According to r²SCAN0, triclinic CuAgCdGeSe₂Te₂ [P1, triclinic] (uniaxially strained by -2% along [010]) has a calculated smallest direct gap of 1.463 eV. According to r2SCAN, chalcopyrite ZnGeAs₂ (under an applied pressure of 0.5 GPa) has a calculated smallest direct gap of 0.671 eV. Measurements on ZnGeAs2 (chalcopyrite, I-42d) at ambient pressure find a band gap of 1.15 eV (at Γ). According to PBEsol, roquesite (CuInS₂) (remark: doubtful: the gap is so narrow that the bands may be crossed or inverted) has a calculated smallest direct gap of 0.022 eV. Experimentally, CuInS2 (I-42d) has a band gap of 1.53 eV (bulk). According to PBE0, trigonal BaSn₂Te₃ [P3̄m1, trigonal] (uniaxially strained by +2.4% along [0001]) has a calculated smallest direct gap of 1.392 eV. At the HSE06+D3 level, triclinic C₁₁H₈BrN₃O [P1̄, triclinic] (under an applied pressure of 2 GPa) shows a calculated smallest direct gap of 3.179 eV. At the PBEsol level, black orthorhombic CsPbI₃ shows a calculated smallest direct gap of 2.419 eV. At the r2SCAN level, PbAgTeF [P4/nmm] shows a calculated smallest direct gap of 1.653 eV. According to GW (G0W0 from r²SCAN), triclinic C₈H₂₆Al₂N₄ [P1̄, triclinic] (under an applied pressure of 3 GPa) has a calculated smallest direct gap of 6.346 eV. At the HSE06 level, rocksaline MgWN₂ shows a calculated smallest direct gap of 2.461 eV and a hole mass (harmonic mean over directions) of 0.359 m_e. At the GW (G0W0 from PBE) level, hexagonal ZnSe [P6₃mc, hexagonal] shows a calculated smallest direct gap of 2.409 eV. Experimentally, ZnSe (zincblende, F-43m) has a band gap of 2.7 eV (298 K). According to r²SCANh, monoclinic HfZr₃Se₁₂ [Cm, monoclinic] (uniaxially strained by -1.5% along [010]) has a calculated smallest direct gap of 1.334 eV. At the DSH level, triclinic C₃H₆N₈ [P1̄, triclinic] (under an applied pressure of 3 GPa) shows a calculated smallest direct gap of 6.796 eV. According to DD-RSH-CAM, C4Cl3CoO4Ge [R3] has a calculated smallest direct gap of 7.408 eV. At the GFN1-xTB (tight binding) level, ZrPt4S7Se3 [P3m1] (+0.8% biaxial strain in the (0001) plane) shows a calculated smallest direct gap of 0.315 eV. According to HSE06, monoclinic Pd₂TeSeO₆ [Cm, monoclinic] (uniaxially strained by +1% along [010]) has a calculated smallest direct gap of 2.713 eV and a hole mass (harmonic mean over directions) of 2.207 m_e. At the PBEsol level, monoclinic Sr₃Ca₃HfO₈ [C2/m, monoclinic] (+2% [001] uniaxial strain, lateral dimensions fixed) shows a calculated smallest direct gap of 3.817 eV. According to DD-r²SCANH, triclinic C₆H₂B₂Cl₂Se₄ [P1̄, triclinic] (ε_biax = -2% in the (001) plane) has a calculated smallest direct gap of 4.992 eV. At the HSE06 level, cubic KVBr₆ [F4̄3m, cubic] shows a calculated smallest direct gap of 1.300 eV and a median energy of the optical transitions of 3.734 eV. According to HSE06, monoclinic In₂Cu₂Hf₂Se₅S [Pm, monoclinic] (uniaxially strained by -3% along [100]) has a calculated smallest direct gap of 0.931 eV. At the PBEsol level, rhombohedral Lu₆MoO₁₂ (-3% [0001] uniaxial strain, lateral dimensions fixed) shows a calculated smallest direct gap of 1.909 eV. According to r2SCAN, rhombohedral Tl₆WO₁₂ [R3̄, rhombohedral] has a calculated smallest direct gap of 0.535 eV. According to r²SCANh, SnBiSbTe4 [P21/m] has a calculated smallest direct gap of 0.881 eV. According to HSE06, tetragonal Ag₂ZnSiTe₄ [I4̄, tetragonal] (using the Na₂ZnSiTe₄ cell parameters) (remark: doubtful: it relaxed to a cell whose proportions differ from the given one's by over 8%) has a calculated smallest direct gap of 1.099 eV and a hole mass (harmonic mean over directions) of 0.270 m_e. At the sX-LDA level, orthorhombic Si₂CP₄ [Aea2, orthorhombic] shows a calculated smallest direct gap of 0.930 eV. According to HISS, tetragonal CH₄As₂O [P4̄2₁m, tetragonal] (under an applied pressure of 3 GPa) has a calculated smallest direct gap of 1.772 eV and a hole mass (harmonic mean over directions) of 1.125 m_e. At the HSE06+D3(BJ) level, monoclinic C₂₂H₁₂S₂ [P2₁, monoclinic] (under an applied pressure of 4 GPa) shows a calculated smallest direct gap of 1.869 eV and a hole mass (harmonic mean over directions) of 1.720 m_e. According to vdW-DF-cx, cubic Pb₂ScNbO₆ has a calculated smallest direct gap of 2.563 eV. Measurements on Pb2ScNbO6 (alloy, Pm-3m) find a band gap of 3.2 eV (optical absorption edge). According to HSEsol, rhombohedral Sc₂CI₂ [R3̄m, rhombohedral] (initial structure: C2/m) has a calculated smallest direct gap of 1.859 eV. At the HSE06 level, orthorhombic Ag₂AsOF₅ [Imm2, orthorhombic] shows a calculated smallest direct gap of 3.314 eV and a median energy of the optical transitions of 13.06 eV. According to SCAN0, trigonal CsHgInF₆ [P312, trigonal] has a calculated smallest direct gap of 6.085 eV. According to r²SCAN+D4, triclinic C₉H₈BrNO₂ [P1̄, triclinic] has a calculated smallest direct gap of 2.136 eV. According to PBEsol+D3(BJ), Sr2CaMgCl8 [Cmmm] (-1% biaxial strain in the (100) plane) has a calculated smallest direct gap of 4.694 eV.